Benchmark for YbP (Fm-3m)

Density. Calculations give 7.69 g/cm³ with r2SCAN meta-GGA. Measurements give 7.907 g/cm³ (X-ray) and 7720 kg/m³, or 7.72 g/cm³ (NaCl structure, single crystal, X-ray lattice constants).

Volume. Calculations give 20.98 Å³/atom with DFT (PBEsol), 22.03 Å³/atom with r2SCAN meta-GGA, 20.24 Å³/atom with DFT-LDA, 22.98 Å³/atom with RPBE, 22.29 Å³/atom with HSE06 hybrid DFT, 21.81 Å³/atom with r2SCAN+D4, 24.11 Å³/atom with vdW-DF2, 22.13 Å³/atom with DFT (PBE), 21.6 Å³/atom with r2SCAN+D3, 22.28 Å³/atom with PBE0, 21.42 Å³/atom with OFR2, 22.53 Å³/atom with B3LYP, 23.55 Å³/atom with BLYP and 22.75 Å³/atom with revPBE. Experiment gives 21.39 Å³/atom (diffraction).

C12. Calculations give 14 GPa with DFT (PBEsol), 21.2 GPa with vdW-DF2, 17.1 GPa with DFT (PBE), 17.3 GPa with revPBE, 20.7 GPa with BLYP, 15 GPa with rev-vdW-DF2, 23.6 GPa with r2SCAN+D4, 17.5 GPa with optB88-vdW, 13.2 GPa with DFT-LDA, 13.1 GPa with vdW-DF-cx, 11.9 GPa with PBE+D3, 15.8 GPa with BEEF-vdW, 15.7 GPa with optB86b-vdW and 7 GPa with revPBE+D3. Measurements give 150.4 GPa (NaCl structure, single crystal, Brillouin scattering).